CsZn4P3 (space group P4/mmm), Sr substituting for Cs, 1 in 4 by SevenNet-l3i5 (machine-learned potential) → substitutional energy -0.6 eV
Mg₂SiO₄ (space group I4₁/amd) by PBE0 → calculated widest DOS gap near the Fermi level EF 7.770 eV, calculated HOMO-LUMO energy gap ΔEHL 7.770 eV; vs measured: Mg2SiO4 (forsterite, olivine, Pnma): band gap 8.8 eV (approximate)
strontium gold phosphide SrAuP (space group I4̄m2) by PBEsol → DOS within ~0.2 eV of EF 0.199 states/eV per atom, Hill shear modulus 34.87 GPa, Hill Young's modulus EH 90.57 GPa, elastic stiffness c11 124.7 GPa, elastic stiffness c12 39.56 GPa, elastic stiffness c13 49.04 GPa
Cu₂PtC₆N₈H₆ (space group P3̄m1), neutral V(Cu), simulation box of 69 atoms by rVV10 (remark: doubtful: the cell isn't fully relaxed) → cell spin magnetic moment 1 μB, largest single-site spin moment (m_max) 0.170 μB
rutile RuO₂, Se(O), 1 of 16 replaced by r²SCAN+D3(BJ)-ATM (remark: doubtful: it includes the strain energy of another functional's geometry) → substitutional energy 4.0 eV
NbW5Mo2 (space group I4/mmm), neutral Mo-on-Nb antisite, 32-atom cell by r²SCAN → DOS within ~0.4 eV of EF 0.427 states/eV per atom
Re₂SeTe₃ (space group P1̄), 2D sheet, 1 monolayer by rVV10 → hole effective mass mh* harmonically averaged over directions 0.937 m0
Ta₂W₂S₇Te (space group P1), Nb(Ta) (4-fold site), 1 of 4 replaced by LDA (remark: doubtful: it includes the strain energy of another functional's geometry) → substitutional energy -0.1 eV
Sc₄H₁₁F (space group Cm), neutral Oᵢ, 32-atom supercell, referenced to the pure elements by PBEsol → E_form -3.0 eV
HfZrRuRh intermetallic (space group F4̄3m), (110) surface plane, 9.1-Å-thick slab by HLE17 → vacuum work function 4.4 eV
LaRuIn₅ intermetallic (space group P4/mmm), neutral Ruᵢ, 28-atom supercell, referenced to the pure elements by HSE06 (remark: doubtful: it includes the strain energy of another functional's geometry) → E_form 0.9 eV
Hf₅Ru₄Co intermetallic (space group P4/mmm), (110) surface plane, 6.8-Å-thick slab by r²SCAN → DOS within ~0.2 eV of EF 0.657 states/eV per atom
pseudobrookite MgTi₂O₅ by LAK (remark: doubtful: it includes the strain energy of another functional's geometry) → ΔHf -3.3 eV/atom; vs measured: formation enthalpy -2509 kJ/mol, or -3.251 eV/atom (298 K, NIST-JANAF thermochemical tables)
manganese iron rhodium silicide Mn₄Fe₇RhSi₄ (space group P4̄3m) by PBEsol+DMFT → largest paramagnetic-state d-shell local moment at long times 2.845 μB, largest instantaneous d-shell magnetic moment 3.150 μB
Cs2Ag2TiS4 (space group P42/mcm), Zr substituting for Ti, 1 in 4 by r²SCAN → cell length a 6.084 angstrom, c-axis lattice parameter 13.85 angstrom, average of the 4 shortest interatomic distances from the doping site 2.422 angstrom, change in cell volume per atom 1.216 %
Pt₃Cu intermetallic (space group R3̄m), (101̄0) surface plane, 5.5-Å-thick slab by PBEsol → DOS within ~0.2 eV of EF 1.538 states/eV per atom
platinum telluride PtTe (space group R3̄m), Re(Pt), 1 of 14 replaced by TM (remark: doubtful: it includes the strain energy of another functional's geometry) → substitutional energy 2.1 eV
Au2FeCoF12 (space group P-1) by LDA+U → largest single-site spin moment (m_max) 4.147 μB
ZrTi2Mn (space group P4/mmm), (110) surface, 6.4 Å film by PET-OMat-S (machine-learned potential) → γ_surf 1.7 J m-2
Hg₃ZrS₂Cl₆ (space group P2₁/c) by HSE06 (remark: doubtful) → calculated widest DOS gap near the Fermi level EF 3.952 eV, calculated HOMO-LUMO energy gap ΔEHL 3.952 eV
cesium silver iridium chloride Cs₂AgIrCl₆ (space group Fm3̄m) by sX-LDA → calculated direct gap Eg,dir 2.070 eV
strontium copper manganese telluride SrCuMnTe₃ (space group P2₁/m), neutral V(Te) (next to 3 Cu and 1 Mn), simulation box of 24 atoms by r²SCAN → DOS within ~0.4 eV of EF 0.412 states/eV per atom, spin polarization around the Fermi energy 64.86 %, cell spin magnetic moment 16.7 μB, largest single-site spin moment (m_max) 4.135 μB
CaMgIn intermetallic (space group P4/nmm) by r²SCAN → ΔHf -0.4 eV/atom
Fe₂Co intermetallic (space group I4/mmm) by r²SCAN+rVV10 (remark: doubtful: it includes the strain energy of another functional's geometry) → ΔHf -0.2 eV/atom